Simulation summary

PBEsol gives Mn₂OSe (I-42d) (remark: not the ground state) a largest local magnetic moment (spin contribution) of 3.988 Bohr magnetons.
HISS gives Nd₃SrN (Pm-3m) a largest local magnetic moment (spin contribution) of 3.141 Bohr magnetons.
AM05 predicts that BaSrCrTaO6 (F-43m) (at 2 GPa) (remark: not the ground state) has a largest local magnetic moment (spin contribution) of 2.570 Bohr magnetons.
PBEsol+U gives Ag₂AuCoO₄ (Pm) a largest local magnetic moment (spin contribution) of 1.747 Bohr magnetons.
PBEsol+U gives KDyTe₂ (R-3m) a largest local magnetic moment (spin contribution) of 5.025 Bohr magnetons.
vdW-DF-C09 gives Na2MnSnI6 (R3) a largest local magnetic moment (spin contribution) of 4.524 Bohr magnetons.
TASK predicts that CdNiC₂O₆ (R-3) ((0001) biaxial strain, ε = -1%) has a largest local magnetic moment (spin contribution) of 1.731 Bohr magnetons.
r2SCAN predicts that Mg3Mn2HgSe6 (P3m1) (on the lattice of Mg3Mn2HgS6) has a largest local magnetic moment (spin contribution) of 4.377 Bohr magnetons.
r2SCAN+D3(BJ) gives GeCu₂O₄ (C2/c) (+2.4% [100] uniaxial strain) a largest local magnetic moment (spin contribution) of 0.688 Bohr magnetons. Experiment gives unstrained GeCu2O4 (I41/amd) an ordered moment of 0.89 μB (for Cu, 2 K, neutron powder diffraction).
r2SCAN gives GdKO₂ (R-3m) a largest local magnetic moment (spin contribution) of 6.924 Bohr magnetons.
r2SCAN+D3(BJ)+SOC gives TiSTe (P-6m2) (on the lattice of MoSTe) (remark: doubtful) a largest local magnetic moment (spin contribution) of 0.440 Bohr magnetons.
BEEF-vdW predicts that MnSc2S2Se2 (P1) has a largest local magnetic moment (spin contribution) of 4.247 Bohr magnetons.